Computed values

| Crystal | Symmetry | System | Method | Result | expt. |
|---|---|---|---|---|---|
| ordered Ta₀.₆₂₅Nb₀.₃₇₅ | P4/mmm | - | r2SCAN meta-GGA | density of electronic states g(E) within roughly 0.2 eV on either side of the Fermi level 1.390 states/eV per atom | - |
| Co2NiPd | P4/nmm | - | r2SCAN meta-GGA | density of electronic states g(E) within roughly 0.2 eV on either side of the Fermi level 0.768 states/eV per atom; spin polarisation of the electronic states near the Fermi level -63.63 %; maximum local spin moment 2.106 μB; orbital magnetic moment μL of the most magnetic species 0.096 μB | - |
| Hf₅MoRu₄ | P4/mmm | - | MS0 | density of electronic states g(E) within roughly 0.2 eV on either side of the Fermi level 0.434 states/eV per atom | - |
| Co4N | Pm-3m | +1.5% biaxial strain in the (001) plane | AM05 | density of electronic states g(E) within roughly 0.2 eV on either side of the Fermi level 1.366 states/eV per atom; spin polarisation of the electronic states near the Fermi level -78.94 %; maximum local spin moment 1.905 μB; strain energy per atom 6.745 meV/atom; average in-plane normal stress (+ tensile, − compressive) 7.201 GPa | Co4N (Pm-3m): ordered moment = 1.43 μB (film, for Co, 300 K, XMCD) |
| W₄CuAgGa₂ | Pm | +3% biaxial strain in the (001) plane, other dimensions held | HSEsol | density of electronic states g(E) within roughly 0.2 eV on either side of the Fermi level 0.321 states/eV per atom; strain energy per atom 33.90 meV/atom; average in-plane normal stress (+ tensile, − compressive) 11.53 GPa | - |
| Au₂CuIn₄ | R3̄m | - | r2SCAN meta-GGA | density of electronic states g(E) within roughly 0.2 eV on either side of the Fermi level 0.371 states/eV per atom | - |
| PdPtLiZn | I4/mmm | - | r2SCAN+SOC | density of electronic states g(E) within roughly 0.2 eV on either side of the Fermi level 0.192 states/eV per atom | - |
| Zn8AlGa | C2/m | - | WC | density of electronic states g(E) within roughly 0.2 eV on either side of the Fermi level 0.293 states/eV per atom | - |
| In₂Ni₃As | R3̄m | - | HSEsol | density of electronic states g(E) within roughly 0.2 eV on either side of the Fermi level 0.285 states/eV per atom | - |
| Hf2Zr2Al3 | P6/mmm | +2% biaxial strain in the (0001) plane, other dimensions held | N12 | density of electronic states g(E) within roughly 0.2 eV on either side of the Fermi level 0.480 states/eV per atom; strain energy per atom 12.16 meV/atom; average in-plane normal stress (+ tensile, − compressive) 5.221 GPa | - |
| nickel diselenide | P3̄m1 | - | r2SCAN meta-GGA | density of electronic states g(E) within roughly 0.2 eV on either side of the Fermi level 0.443 states/eV per atom; Fermi velocity averaged over the Fermi surface 4.650 10⁵ m/s | - |
| CrMn2AlB4 | Pmmm | - | rSCAN | density of electronic states g(E) within roughly 0.2 eV on either side of the Fermi level 0.495 states/eV per atom | - |
| ZrNbSe₂Te₂ | P3m1 | - | r2SCAN+rVV10 | density of electronic states g(E) within roughly 0.2 eV on either side of the Fermi level 0.552 states/eV per atom | - |
| Y₂Mn₂Ga₂B | C2/m | -1% biaxial strain in the (100) plane | r2SCAN+SOC | density of electronic states g(E) within roughly 0.2 eV on either side of the Fermi level 0.561 states/eV per atom | - |
| Nb₂Mo₂CN₃ | P3m1 | - | optB88-vdW | density of electronic states g(E) within roughly 0.2 eV on either side of the Fermi level 0.427 states/eV per atom | - |
| PdGeSe₄ | P2/m | +3% biaxial strain in the (100) plane | DFT-LDA | density of electronic states g(E) within roughly 0.2 eV on either side of the Fermi level 0.288 states/eV per atom | - |
| CaMg₂Au₂ | I4/mmm | - | DFT (PBEsol) | density of electronic states g(E) within roughly 0.2 eV on either side of the Fermi level 0.445 states/eV per atom | - |
| Ti₃VC₃N | R3m | - | HSE06 hybrid DFT | density of electronic states g(E) within roughly 0.2 eV on either side of the Fermi level 0.217 states/eV per atom | - |
| Nb₆FeBi₂ | P6̄2m | - | HSE06 hybrid DFT | density of electronic states g(E) within roughly 0.2 eV on either side of the Fermi level 0.585 states/eV per atom | - |
| rutile iridium(IV) oxide | - | +4.5% shear strain between [110] and [001] | HISS | density of electronic states g(E) within roughly 0.2 eV on either side of the Fermi level 0.340 states/eV per atom; strain energy per atom 8.166 meV/atom; σ_shear 5.152 GPa | - |
| Ga₃Se₂ | R3̄m | - | DFT (PBEsol) | density of electronic states g(E) within roughly 0.2 eV on either side of the Fermi level 0.275 states/eV per atom | - |
| V₂CoGa | Immm | +1.12% shear strain between [001] and [010] | optB86b-vdW | density of electronic states g(E) within roughly 0.2 eV on either side of the Fermi level 0.928 states/eV per atom; Fermi velocity averaged over the Fermi surface 2.487 10⁵ m/s | - |
| CaIn | Pm3̄m | on the lattice of CaLi | DFT-LDA | density of electronic states g(E) within roughly 0.2 eV on either side of the Fermi level 0.510 states/eV per atom; Fermi velocity averaged over the Fermi surface 8.566 10⁵ m/s; Voigt–Reuss–Hill shear modulus 17.36 GPa; Young's modulus (Voigt–Reuss–Hill average) 42.79 GPa; elastic stiffness coefficient c11 36.53 GPa; elastic stiffness coefficient c12 21.68 GPa | - |
| Nb₂AuC | P6₃/mmc | +1% biaxial strain in the (11-20) plane | vdW-DF-cx | density of electronic states g(E) within roughly 0.2 eV on either side of the Fermi level 0.536 states/eV per atom | - |
| Ba₂Pt₃AgSn₄ | P4̄m2 | - | r2SCAN+D3(BJ)+SOC | density of electronic states g(E) within roughly 0.2 eV on either side of the Fermi level 0.457 states/eV per atom | - |
| In₄NAs₃ | Pmm2 | on the lattice of In4NP3 | DFT (PBEsol) | density of electronic states g(E) within roughly 0.2 eV on either side of the Fermi level 0.049 states/eV per atom | - |
| MoNi₅ | P6̄2m | - | OFR2 | density of electronic states g(E) within roughly 0.2 eV on either side of the Fermi level 1.154 states/eV per atom | - |
| Hf2Ir2Co2ZnIn | P-4m2 | - | PBEsol+SOC | density of electronic states g(E) within roughly 0.2 eV on either side of the Fermi level 0.391 states/eV per atom; maximum local spin moment 0.646 μB; maximum on-site orbital magnetic moment (absolute value) 0.019 μB | - |
| NiSi | Pmmn | +1.8% shear strain between [010] and [100] | optPBE-vdW | density of electronic states g(E) within roughly 0.2 eV on either side of the Fermi level 0.308 states/eV per atom; Fermi velocity averaged over the Fermi surface 5.706 10⁵ m/s; strain energy per atom 1.260 meV/atom; σ_shear 1.898 GPa | - |
| V | Im-3m | +2% biaxial strain in the (111) plane | HSE06 hybrid DFT | density of electronic states g(E) within roughly 0.2 eV on either side of the Fermi level 1.114 states/eV per atom; Fermi velocity averaged over the Fermi surface 5.626 10⁵ m/s; strain energy per atom -16.88 meV/atom; average in-plane normal stress (+ tensile, − compressive) -8.163 GPa | - |
| PbCu₃O₂Se₂ | Fmm2 | - | DFT (PBEsol) | density of electronic states g(E) within roughly 0.2 eV on either side of the Fermi level 0.316 states/eV per atom | - |
| Hf₃Nb₃Pt₂ | Pmm2 | -3% uniaxial strain along [010] | DFT (PBEsol) | density of electronic states g(E) within roughly 0.2 eV on either side of the Fermi level 0.633 states/eV per atom; strain energy per atom 16.49 meV/atom; tension-positive uniaxial stress -10.21 GPa | - |